DFT results

| compound | space group | case | theory | remark | result | measured |
|---|---|---|---|---|---|---|
| VPtMgO₄ | Imma | - | PBE+U | - | lattice parameter a 6.195 Å; b 6.395 Å; unit-cell parameter c 8.378 Å | - |
| Mo₄STe₇ | Pm | - | rev-vdW-DF2 | - | lattice parameter a 6.031 Å; b 3.486 Å; unit-cell parameter c 13.98 Å; volumetric mass density 7.396 g/cm³; mean nearest-neighbour distance 2.651 Å; β (conventional cell) 90.09 deg | - |
| Zn₂SnMgO₄ | Cm | uniaxially strained by +1.5% along [001] | rev-vdW-DF2 | - | lattice parameter a 4.920 Å; b 4.252 Å; unit-cell parameter c 9.915 Å; volumetric mass density 5.563 g/cm³; mean nearest-neighbour distance 2.035 Å; min. Sn–1NN distance 2.140 Å | - |
| Fe₄HfAs₂ | P4₂/mnm | - | DFT-PBE | - | lattice parameter a 6.989 Å; unit-cell parameter c 3.859 Å | - |
| CrNdSb₃ | Pbcm | - | DFT-PBE | - | lattice parameter a 13.12 Å; b 6.239 Å; unit-cell parameter c 6.141 Å | - |
| NiMnAs | Pnma | - | DFT-PBE | - | lattice parameter a 6.047 Å; b 3.801 Å; unit-cell parameter c 7.011 Å | - |
| alpha-AuO₂F₆ | - | P = 4.5 GPa | r2SCAN+D3(BJ) | - | lattice parameter a 4.578 Å; b 4.736 Å; unit-cell parameter c 4.840 Å; volumetric mass density 5.681 g/cm³; mean nearest-neighbour distance 1.746 Å; min. O–1NN distance 1.163 Å | AuO2F6 (P-1): a = 4.935, b = 4.98, c = 5.013 Å (single crystal, 151 K, single-crystal X-ray diffraction, on the paper's own axes) |
| η-carbide Ni₆Mo₆C | - | - | DFT-PBE | - | lattice parameter a 10.89 Å | a = 10.894 Å (powder, 295 K, X-ray diffraction) |
| Ti₅Ge₃ | P6₃/mcm | uniaxially strained by -1% along [11̄00] | DFT-PBEsol | - | lattice parameter a 7.451 Å; unit-cell parameter c 5.153 Å; volumetric mass density 6.087 g/cm³; mean nearest-neighbour distance 2.559 Å; min. Ti–1NN distance 2.547 Å; distance from Ti to its farthest first-shell neighbor 3.257 Å | unstrained Ti5Ge3 (D8_8, P63/mcm): a = 7.56, c = 5.23 Å |
| MnTe | Cmcm | - | DFT-PBEsol | doubtful | lattice parameter a 3.927 Å; unit-cell parameter c 5.890 Å | - |
| CuLuSrS₃ | Cmcm | +3% equibiaxial strain in (001) | DFT-r2SCAN | - | lattice parameter a 4.011 Å; b 13.37 Å; unit-cell parameter c 9.882 Å; volumetric mass density 5.295 g/cm³; mean nearest-neighbour distance 2.513 Å; min. Sr–1NN distance 3.053 Å | CuLuSrS3 (Cmcm): a = 3.911, b = 12.95, c = 10.021 Å (powder XRD, on the paper's own axes) |
| MoSnTe₄ | P2₁/m | P = 3 GPa | PBE+D3(BJ) | - | lattice parameter a 6.632 Å; b 3.610 Å; unit-cell parameter c 12.90 Å; volumetric mass density 7.931 g/cm³; mean nearest-neighbour distance 2.810 Å; min. Sn–1NN distance 2.876 Å | - |
| NbTa₅C₃ | Cm | - | DFT-r2SCAN | - | lattice parameter a 16.18 Å; b 3.115 Å; unit-cell parameter c 4.947 Å; volumetric mass density 13.77 g/cm³; mean nearest-neighbour distance 2.188 Å; β (conventional cell) 90.01 deg | - |
| Ga₂TeSe | R3m | P = 2 GPa | PBE+D3(BJ) | - | lattice parameter a 3.889 Å; unit-cell parameter c 23.54 Å; volumetric mass density 5.590 g/cm³; mean nearest-neighbour distance 2.494 Å; min. Te–1NN distance 2.616 Å; distance from Te to its farthest first-shell neighbor 2.616 Å | - |
| Ge₂ZrTiO₆ | I4mm | P = 5 GPa | DFT-PBEsol | - | lattice parameter a 5.398 Å; unit-cell parameter c 8.503 Å; volumetric mass density 5.098 g/cm³; mean nearest-neighbour distance 1.941 Å; min. Ti–1NN distance 1.738 Å; distance from Ti to its farthest first-shell neighbor 1.738 Å | - |
| NiCo₂Ta₃B | Fd3̄m | - | DFT-PBE | - | lattice parameter a 11.41 Å | - |
| CdAs₂ | I4₁22 | - | DFT-r2SCAN | - | lattice parameter a 8.053 Å; unit-cell parameter c 4.711 Å; volumetric mass density 5.703 g/cm³; mean nearest-neighbour distance 2.537 Å | a = 7.954, c = 4.678 Å (tetragonal, 300 K), density = 5.88 g/cm³ (tetragonal) |
| GeSiO₄ | P2₁/c | uniaxially strained by +0.75% along [001] | DFT-r2SCAN | - | lattice parameter a 5.115 Å; b 4.293 Å; unit-cell parameter c 5.143 Å; volumetric mass density 5.316 g/cm³; mean nearest-neighbour distance 1.785 Å; min. Ge–1NN distance 1.861 Å | - |
| Au₃CsO₂ | P3̄m1 | -1.5% equibiaxial strain in (101̄0) | DFT-PBE | - | lattice parameter a 6.226 Å; unit-cell parameter c 5.175 Å; volumetric mass density 7.342 g/cm³; mean nearest-neighbour distance 2.339 Å; min. O–1NN distance 2.038 Å; distance from O to its farthest first-shell neighbor 2.043 Å | - |
| Zr3Ge3N8 | C2 | +0.5% biaxial strain in the (100) plane | DFT-r2SCAN | - | lattice parameter a 9.631 Å; b 7.595 Å; unit-cell parameter c 6.826 Å; volumetric mass density 5.587 g/cm³; mean nearest-neighbour distance 1.892 Å; min. Zr–1NN distance 2.019 Å | - |
| FeCoPtNi | Pmmm | -2.4% biaxial strain in the (010) plane | DFT-PBEsol | - | lattice parameter a 3.498 Å; b 3.709 Å; unit-cell parameter c 3.596 Å; volumetric mass density 13.12 g/cm³; mean nearest-neighbour distance 2.508 Å; min. Co–1NN distance 2.508 Å | - |
| Mo₃TaSe₈ | Imm2 | +1% equibiaxial strain in (010) | PBE+D3(BJ) | - | lattice parameter a 3.351 Å; b 25.10 Å; unit-cell parameter c 5.809 Å; volumetric mass density 7.480 g/cm³; mean nearest-neighbour distance 2.546 Å; min. Ta–1NN distance 2.571 Å | - |
| beta-Si₃N₄ | P6₃/m | uniaxially strained by +3% along [0001] | DFT-PBEsol | - | lattice parameter a 7.583 Å; unit-cell parameter c 2.998 Å; volumetric mass density 3.120 g/cm³; mean nearest-neighbour distance 1.737 Å; min. Si–1NN distance 1.733 Å; distance from Si to its farthest first-shell neighbor 1.762 Å | unstrained Si3N4 (P63/m): density = 3.2 g/cm³ (ceramic, hot-pressed, >95% Si3N4); unstrained Si3N4 (β, P63/m): a = 7.607, c = 2.911 Å |
| MnPd₃Rb₂O₆ | R3̄m | - | PBE+U | - | lattice parameter a 6.089 Å; unit-cell parameter c 19.67 Å | - |
| MoW₂N₃ | P6̄m2 | +1% equibiaxial strain in (0001) | DFT-PBEsol | - | lattice parameter a 2.872 Å; unit-cell parameter c 8.531 Å; volumetric mass density 13.78 g/cm³; mean nearest-neighbour distance 2.163 Å; min. W–1NN distance 2.141 Å; distance from W to its farthest first-shell neighbor 2.188 Å | - |
| Li₃PS₄ | I4̄2m | uniaxially strained by +1% along [110] | DFT-PBEsol | - | lattice parameter a 5.574 Å; unit-cell parameter c 9.882 Å; volumetric mass density 1.948 g/cm³; mean nearest-neighbour distance 2.195 Å; min. P–1NN distance 2.054 Å; distance from P to its farthest first-shell neighbor 2.055 Å | - |
| SiSn | I4̄m2 | P = 1.5 GPa | DFT-PBEsol | - | lattice parameter a 5.269 Å; unit-cell parameter c 2.967 Å; volumetric mass density 5.917 g/cm³; mean nearest-neighbour distance 2.737 Å; min. Sn–1NN distance 2.737 Å; distance from Sn to its farthest first-shell neighbor 2.967 Å | - |
| Sc₄YN₅ | R3̄m | -3% equibiaxial strain in (0001) | DFT-PBEsol | - | lattice parameter a 3.122 Å; unit-cell parameter c 39.99 Å; volumetric mass density 4.999 g/cm³; mean nearest-neighbour distance 2.232 Å; min. N–1NN distance 2.220 Å; distance from N to its farthest first-shell neighbor 2.328 Å | - |
| FeCrTm₂B₄ | Pmmn | - | DFT-PBE | - | lattice parameter a 3.376 Å; b 10.17 Å; unit-cell parameter c 5.854 Å | - |
| Al₆NbTi | C2/m | - | DFT-PBEsol | - | lattice parameter a 9.398 Å; b 3.818 Å; unit-cell parameter c 7.644 Å; volumetric mass density 4.014 g/cm³; mean nearest-neighbour distance 2.697 Å; β (conventional cell) 114.1 deg | - |
| PtHfS₂Te₂ | Pm | - | rev-vdW-DF2 | - | lattice parameter a 6.189 Å; b 3.761 Å; unit-cell parameter c 6.193 Å; volumetric mass density 7.983 g/cm³; mean nearest-neighbour distance 2.552 Å; β (conventional cell) 90.62 deg | - |
| Co3InN | Pm-3m | - | DFT-PBE | - | lattice parameter a 3.853 Å; volumetric mass density 8.874 g/cm³; mean nearest-neighbour distance 2.086 Å; min. N–1NN distance 1.926 Å; distance from N to its farthest first-shell neighbor 1.926 Å | a = 3.854 Å (powder diffraction) |